DFT results

orthorhombic CsI3 (caesium triiodide) (space group Pnma), (001) surface plane, 5.2 Å film by HSE -> calculated energy band gap 3.03 eV; vs measured: bulk CsI3 (Pnma): band gap = 1.79 eV (single crystal)
monoclinic Zn3S2Se (space group Cm) by r²SCAN -> calculated width of the largest electronic gap close to EF 2.155 eV, calculated ε(lowest unoccupied) − ε(highest occupied) 2.155 eV
monoclinic ordered In0.5GaAl0.5O3 (space group Cm) by GGA-PBE (remark: doubtful) -> hole eff. mass (directional harmonic avg.) 4.308 m₀
CoWP (space group Pnma), (010) surface, 3.8 Å film by GGA-PBE -> electronic DOS in a window of about ±0.2 eV centered on the Fermi energy 1.035 states/eV per atom
trigonal NbHf2CN2 (space group P3m1), V_C^0 center, 24-atom cell, from the pure elements by r²SCAN -> defect formation energy 1.90 eV
cubic CsI (caesium iodide) (space group Fm-3m), (001) surface plane, 15.3 Å film by HSE06@PBE -> E_vac − E_VBM 6.13 eV; vs measured: CsI (Pm-3m): ionisation energy = 6.4 eV (photoemission threshold)
trigonal Ge2SbAsTe5 (space group P3m1), V_Te^0 center (next to 3 Sb), 36-atom cell, from the pure elements by rev-vdW-DF2 -> defect formation energy 1.45 eV
ordered BiSbSe0.5S0.5Te2, Pb_Sb center (site 2 of 2) in a sheet, 1 in 4 by PBEsol+D3 (remark: doubtful) -> work function Φ 5.83 eV
rhombohedral ordered Ta0.5Nb0.5C (space group R-3m), (10-10) surface plane, 3.7 Å film by vdW-DF-cx (remark: doubtful: it includes the strain energy of another functional's geometry) -> surface energy σ 3.34 J/m^2
antiperovskite SnSr3O (space group Pm-3m) by GGA-PBE (remark: doubtful) -> shear modulus (VRH average) 34.86 GPa, Hill-averaged Young's modulus 82.82 GPa, C11 84.33 GPa, C12 24.16 GPa, C44 38.47 GPa, Poisson's ratio from the Hill-averaged bulk and shear moduli 0.188
monoclinic ordered W1.5Mo0.5SO3 (space group Cm) by PBE+D3(BJ) -> average nearest-neighbor distance around S (CN = 3) 2.379 Å, average nearest-neighbor distance around O (CN = 3) 2.057 Å
Cd4SSe3 (space group Cm) by GGA-PBEsol -> calculated minimum direct band gap 0.615 eV
tetragonal In3AsSb2 (space group I-4m2), (100) surface plane, 9.1 Å film by GGA-PBEsol -> mean NN distance 2.725 Å, extent of the slab's atomic coordinates along the surface normal 7.493 Å, minimum interatomic distance 2.610 Å
wurtzite GaAs (space group P63mc), (10-10) surface, 13.8 Å film by GGA-PBE -> conduction band minimum below the vacuum level 4.01 eV; vs measured: GaAs (F-43m): electron affinity = 4.07 eV (p-type)
orthorhombic NbHf4C3N2 (space group Imm2), (010) surface plane, 6.8 Å film by PET-OMAD-S (machine-learned potential) -> surface energy σ 1.75 J/m^2
rhombohedral HfTiCN (space group R3m), V_N^0 center, 28-atom cell, from the pure elements by PET-OMAD-S (machine-learned potential) -> defect formation energy 3.49 eV